HSE06+D3(BJ) predicts that CaSb2O4 (space group C2/m) has a calculated widest gap near the Fermi level of 3.665 eV and a calculated gap between filled and empty levels of 3.665 eV. HISS predicts that HfSn3S6Se2 (space group Pm) has a calculated widest gap near the Fermi level of 0.740 eV and a calculated gap between filled and empty levels of 0.740 eV. B3PW91 predicts that Ir substituting for Al in beta-Al2TiO5 (space group Cmcm) (1 in 12) has a calculated widest gap near the Fermi level of 3.228 eV and a calculated gap between filled and empty levels of 3.228 eV. r²SCANh gives a lead dopant on a silicon site in hexagonal moly disilicide (sublattice concentration 1/18) a calculated widest gap near the Fermi level of 0.460 eV and a calculated gap between filled and empty levels of 0.460 eV. DFT (PBEsol) predicts that a neutral copper interstitial defect in indium gallium aluminum nitride (InGa5Al2N8) (space group P3m1) (supercell of 48 atoms) (remark: doubtful) has a calculated widest gap near the Fermi level of 0.678 eV. SCAN+rVV10 predicts that a germanium dopant on a silicon site in K2SiP2 (space group Ibam) (sublattice concentration 1/6) has a calculated widest gap near the Fermi level of 1.382 eV and a calculated gap between filled and empty levels of 1.382 eV. r2SCAN meta-GGA gives a neutral Pt vacancy (4-fold site) in RbPt2Se3 (space group R-3m) (24-atom cell) a calculated widest gap near the Fermi level of 0.341 eV and a calculated gap between filled and empty levels of 0.000 eV. DFT (PBEsol) gives Be2Si2P3As (space group C2) a calculated widest gap near the Fermi level of 0.837 eV and a calculated gap between filled and empty levels of 0.837 eV. r2SCAN meta-GGA gives a zinc dopant on a cadmium site in rubidium magnesium cadmium fluoride (Rb2MgCdF6) (space group P4/mmm) (sublattice concentration 1/4) a calculated widest gap near the Fermi level of 5.427 eV and a calculated gap between filled and empty levels of 5.427 eV. HSE06 hybrid DFT predicts that a neutral selenium vacancy defect (next to 1 Ag, 2 Na and 3 Y) in sodium yttrium silver selenide (NaY2AgSe4) (space group P2/m) (supercell of 32 atoms) has a calculated widest gap near the Fermi level of 2.427 eV and a calculated gap between filled and empty levels of 2.427 eV. HSE06 hybrid DFT predicts that a tin dopant on an antimony site in francium silver antimonide (Fr5AgSb2) (space group R-3m) (sublattice concentration 1/8) (remark: doubtful) has a calculated widest gap near the Fermi level of 0.376 eV and a calculated gap between filled and empty levels of 0.376 eV. LC-ωPBE gives Sb substituting for As in InAlPAs (space group I212121) (1 in 10) a calculated widest gap near the Fermi level of 6.120 eV and a calculated gap between filled and empty levels of 6.120 eV. N12 predicts that a cadmium dopant on a cobalt site in chromium cobalt gallium oxide (Cr2CoGaO6) (space group R3) (sublattice concentration 1/4) (remark: doubtful) has a calculated widest gap near the Fermi level of 0.398 eV. HSE06 hybrid DFT gives BeTl2GeTe4 (space group I-42m) a calculated widest gap near the Fermi level of 0.879 eV and a calculated gap between filled and empty levels of 0.879 eV. DFT (PBEsol) gives strontium bismuth oxide (SrBi2O6) (space group P-31m) a calculated widest gap near the Fermi level of 1.312 eV and a calculated gap between filled and empty levels of 1.312 eV. Experiment gives it an optical gap of 2.0 eV (diffuse reflectance). r2SCAN meta-GGA gives an arsenic dopant on a vanadium site in α-vanadia (space group Pmmn) (sublattice concentration 1/8) a calculated widest gap near the Fermi level of 1.639 eV and a calculated gap between filled and empty levels of 1.639 eV. As measured, undoped V2O5 (orthorhombic Pmmn) has an optical gap of 2.11 eV (powder, 300 K, UV-vis diffuse reflectance). HSE06 hybrid DFT gives a cadmium dopant on a gallium site (4-fold site) in calcium gallium oxide (Ca2Ga2O5) (space group Ima2) (with 12.5% cadmium) (remark: doubtful: the run may have ended in a false, metastable or unconverged electronic or spin state) a calculated widest gap near the Fermi level of 3.568 eV and a calculated gap between filled and empty levels of 0.000 eV. DD-PBE0 predicts that a selenium dopant on a tellurium site (site 1 of 3) in ordered MoS1.25Te0.75 (space group Pm) (sublattice concentration 1/6) has a calculated widest gap near the Fermi level of 0.952 eV and a calculated gap between filled and empty levels of 0.952 eV. DFT-LDA predicts that Se substituting for S in 3R beta-CuCNS (space group R3m) (1 in 8) has a calculated widest gap near the Fermi level of 2.077 eV and a calculated gap between filled and empty levels of 2.077 eV. In experiments on undoped CuCNS (beta, hexagonal (rhombohedral), R3m), the band gap is 3.6 eV (powder, UV-visible absorption). HSE06 hybrid DFT gives Cl substituting for O (4-fold site) in RbScSe2O6 (space group P63mc) (1 in 24) a calculated widest gap near the Fermi level of 2.075 eV, a calculated gap between filled and empty levels of 1.713 eV and a net spin moment of the cell of 1 μB. Measurements on undoped RbScSe2O6 (P63mc) find an optical gap of 4.9 eV (298 K, UV-vis diffuse reflectance). PBE0 gives a silicon dopant on an oxygen site (site 4 of 4) in monoclinic lanthanum orthotantalate (sublattice concentration 1/16) a calculated widest gap near the Fermi level of 2.747 eV and a calculated gap between filled and empty levels of 2.304 eV. HISS predicts that a neutral oxygen vacancy defect (next to 1 Al and 2 Ta) in scandium aluminum tantalum oxide (ScAlTa2O8) (space group P2/m) (supercell of 24 atoms) has a calculated widest gap near the Fermi level of 3.155 eV and a calculated gap between filled and empty levels of 1.314 eV. HSE06 hybrid DFT gives a neutral fluorine interstitial defect in magnesium cadmium zinc sulfide (MgCd2Zn3S6) (space group Cm) (supercell of 36 atoms) a calculated widest gap near the Fermi level of 2.913 eV and a calculated gap between filled and empty levels of 0.000 eV. SCAN0 predicts that a copper dopant on a germanium site in pyrochlore indium digermanate (sublattice concentration 1/8) (remark: doubtful) has a calculated widest gap near the Fermi level of 1.953 eV. As measured, undoped In2Ge2O7 (C2/m) has a band gap of 4.43 eV.